Calculated properties

Compound; Symmetry; Case; experimental value; Functional; Remark; Result
Pb4S2SeTe; Pm, #6; +0.75% biaxial strain in the (100) plane; -; LDA (VWN); doubtful: the gap is so narrow that the bands may be inverted; hole effective mass (harmonic mean over directions) 0.256 m_0
Ti2CS2; I4/mmm; -; -; DFT (PBEsol); doubtful; D(E) averaged from about 0.2 eV below to about 0.2 eV above EF 0.233 states/eV per atom
VHf11O24; Pmm2, #25; -; -; DFT (PBE); -; magnetic moment per atom 0.03 Bohr magnetons per atom
Ca2CuO2Cl2; I4/mmm; +2% biaxial strain in the (001) plane, other dimensions held; -; PET-OMAD-S (machine-learned potential); -; "energy difference ΔE with respect to the unstrained lattice 9.061 meV atom⁻¹; mean in-plane stress σ∥ (positive = tensile) 4.415 GPa"
CoMnNa2As2; P-4m2, #115; -; -; DFT (PBE); doubtful; formation enthalpy -0.35 eV/atom
B1 LiCl; -; -; -; DFT (PBE); doubtful; hole effective mass (harmonic mean over directions) 1.195 m_0
rock-salt SiC; Fm-3m; -; -; MACE-MPA-0 (machine-learned potential); -; relative energy E_rel (reference: R3m structure) 765.3 meV atom⁻¹
rutile HfO2; -; -; HfO2 (phase not stated): formation enthalpy = -1113.7 kJ/mol; DFT (PBE); -; formation enthalpy -3.46 eV/atom
BeS; P42/mnm, #136; -; -; r2SCAN meta-GGA; -; hole effective mass (harmonic mean over directions) 0.628 m_0
SnInSc6C2; Fm-3m, #225; +2% uniaxial strain along [110]; -; MACE-MPA-0 (machine-learned potential); -; mean atomic volume 18.8 Å^3/atom
Ti8C5; R-3m; -3.6% biaxial strain in the (0001) plane; -; DFT (PBE); -; mean atomic volume 11.8 Å^3/atom
BiSnSbTe4; -; 2D sheet, +1% biaxial strain in its plane; -; DFT (PBEsol); -; CBM effective mass 0.10 m_0
TiSiO4; P-421m, #113; -; -; mBJ; doubtful; CBM effective mass 2.80 m_0
FePt3; P4/mmm, #123; -; FePt3 (phase not stated): ordered moment = 3.3 μB (for Fe); DFT (PBE); -; "D(E) averaged from about 0.4 eV below to about 0.4 eV above EF 0.954 states/eV per atom; maximum atom-resolved spin moment 3.344 μ_B"
In3As2Sb; Imm2, #44; -3% uniaxial strain along [100], other dimensions held; -; DFT (PBE); -; calculated band gap 0.00 eV
HgBaS2; R-3m, #166; -; -; DFT (PBE); -; formation enthalpy -1.22 eV/atom
PdTa2P3F3; Cm; -; -; DFT-LDA; -; mean atomic volume 15.1 Å^3/atom
GaN; -; -; band gap = 3.5 eV (wurtzite); TPSS; -; calculated minimum direct energy gap 1.882 eV
ZrTiP2Cl2; -; sheet; -; DFT-LDA; doubtful; work function Φ 5.80 eV
TiGeO4; Cmmm; -; -; DFT (PBEsol); -; calculated band gap 1.15 eV
GaInO3; R32, #155; -1% biaxial strain in the (0001) plane; -; PET-OMat-S (machine-learned potential); -; "energy difference ΔE with respect to the unstrained lattice 2.475 meV atom⁻¹; mean in-plane stress σ∥ (positive = tensile) -3.437 GPa"
ordered AlSe0.5S0.5; -; 2D sheet, on the lattice of Ga2SeS; -; HSE06 hybrid DFT; -; calculated minimum direct energy gap 3.454 eV
ordered W0.5Mo0.5; Cmme, #67; +1% biaxial strain in the (010) plane; -; MACE-MPA-0 (machine-learned potential); -; "energy difference ΔE with respect to the unstrained lattice 4.979 meV atom⁻¹; mean in-plane stress σ∥ (positive = tensile) 4.918 GPa"
Ti2SrBaO6; R3m, #160; -; Ti2SrBaO6 (alloy, Pm-3m): smallest direct gap = 3.96 eV (film, optical transmittance); r2SCAN meta-GGA; -; calculated minimum direct energy gap 2.667 eV
NbLaBa2O6; C2/m, #12; -; -; MACE-MPA-0 (machine-learned potential); -; B0 119 GPa
ZnCuO2; Pmc21, #26; -; -; rSCAN; -; "D(E) averaged from about 0.2 eV below to about 0.2 eV above EF 0.532 states/eV per atom; spin polarization near the Fermi level -96.38 %; maximum atom-resolved spin moment 0.614 μ_B"
Cu3CdS4; P4mm, #99; -; -; DFT (PBE); -; D(E) averaged from about 0.2 eV below to about 0.2 eV above EF 0.338 states/eV per atom
BaCuGaP2; I-4m2; -; -; SevenNet-0 (machine-learned potential); -; lowest optical-branch frequency at the BZ center (negative for an imaginary mode) 42.44 1/cm
B2 AlRu; Pm-3m, #221; -; volume = 13.39 Å³/atom (diffraction); DFT-LDA; -; mean atomic volume 12.9 Å^3/atom
Pb2Mn2Ca; I4/mmm, #139; spins alternating (110) planes; -; DFT-LDA; -; "D(E) averaged from about 0.4 eV below to about 0.4 eV above EF 0.797 states/eV per atom; maximum atom-resolved spin moment 3.606 μ_B"
LaBa3As2; Immm, #71; -; -; MACE-MPA-0 (machine-learned potential); -; B0 29 GPa
trigonal Te; P3221; +0.8% uniaxial strain along [1-100]; unstrained Te (P3221): highest zone-centre phonon = 142 cm⁻¹ (Raman); DFT (PBEsol); without LO-TO splitting; highest phonon wavenumber at q = 0 (without LO–TO splitting) 126 1/cm